Simulation summary

TaNb3As2Sb2 in Cm | PET-MAD-S 1.6 (machine-learned potential) | V/N 19.4 Å3/atom
Ba2NbO6Sn in P4/mmm, No. 123 | SevenNet-l3i5 (machine-learned potential) | V/N 14.8 Å3/atom
Ti3MoSe6 in R-3 | DFT (PBEsol) | V/N 19.1 Å3/atom
ordered Zn0.75Hg0.25Se in Fmm2, No. 42, Amm2-type ordering | DFT (PBEsol) | V/N 23.9 Å3/atom
C4CaO4 in I4_1/amd, No. 141 | MACE-MPA-0 (machine-learned potential) | V/N 14.0 Å3/atom
AgAs2AuCa2 in Amm2, No. 38 | PET-OMAD-S (machine-learned potential) | V/N 21.7 Å3/atom
HgLiPtV in F-43m, No. 216 | optB88-vdW | V/N 15.7 Å3/atom
Xe in Im-3m, No. 229, under an applied pressure of 1.5 GPa | rVV10 | V/N 47.3 Å3/atom
AlIn5N3P3 in P3m1, No. 156 | DFT (r2SCAN) | V/N 19.4 Å3/atom
AlPd8 in I4/mmm, No. 139, under an applied pressure of 6 GPa | MACE-MPA-0 (machine-learned potential) | V/N 14.7 Å3/atom
AlC2W2Zr in P6_3/mmc, No. 194 | DFT (PBEsol) | V/N 12.9 Å3/atom
C4N5S3 in P-1, No. 2 | rVV10 | V/N 13.5 Å3/atom [experiment: volume 13.91 Å³/atom (293 K, diffraction)]
La2Rh2SiGeN2 in Imma, at 7.5 GPa | DFT (r2SCAN) | V/N 16.1 Å3/atom
Ga2Mg6Ni in P-62m, No. 189 | DFT (LDA) | V/N 18.4 Å3/atom
LiH3N3C3Se3Cl in R3m, No. 160 | PET-OMat-S+D3(BJ) (machine-learned potential) | V/N 17.5 Å3/atom
Mn6ZnSnN2 in P4/mmm | DFT (PBEsol) | V/N 10.8 Å3/atom
GeNi9Sb2 in P4/mmm, No. 123 | hybrid DFT (HSE06) | V/N 12.0 Å3/atom
Al3As2InP2 in P3m1, No. 156, -0.5% uniaxial deformation along [11-20] | DFT (PBEsol) | V/N 22.8 Å3/atom
CoHg4Y5 in P4/mmm, No. 123 | hybrid DFT (HSE06) | V/N 24.7 Å3/atom
Ca2O4Sn in Pbam, No. 55, (010) in-plane biaxial strain of +1.5% | MS-B86bl | V/N 13.8 Å3/atom [experiment: unstrained Ca2O4Sn (Pbam): volume 13.02 Å³/atom (diffraction)]
ZrGa in Cmcm | DFT (PBEsol) | V/N 18.8 Å3/atom [experiment: ZrGa (I41/amd): volume 19.20 Å³/atom (diffraction)]
Cu2ZnGeTe3Se in Amm2, Cm order with 42% unlike pairs | DFT (r2SCAN) | V/N 25.8 Å3/atom
CaMgSn2Al in I-4m2 | DFT (r2SCAN) | V/N 25.8 Å3/atom
IrNb2O8Ru in Imm2, No. 44 | PET-OMat-S (machine-learned potential) | V/N 11.6 Å3/atom
Ni3Zn in I4/mmm, No. 139 | DFT (PBEsol) | V/N 10.9 Å3/atom
Al5Cu2 in R-3m, No. 166 | DFT (r2SCAN) | V/N 14.4 Å3/atom
MgOSc2Sn in P4/mmm, No. 123 | mBEEF | V/N 19.6 Å3/atom
V2ReS6 in Cm | r2SCAN+D3(BJ) | V/N 16.8 Å3/atom
CoGeMn2 in P4/mmm, No. 123 | DFT (LDA) | V/N 11.2 Å3/atom
F6HPd in C2/m, No. 12, (001) in-plane biaxial strain of +1.5% | rev-vdW-DF2 | V/N 12.3 Å3/atom
LaYFe2CSi2 in Cm | DFT (r2SCAN) | V/N 16.5 Å3/atom
AuCu4Sr in P-6m2, No. 187 | PET-OMat-S (machine-learned potential) | V/N 17.3 Å3/atom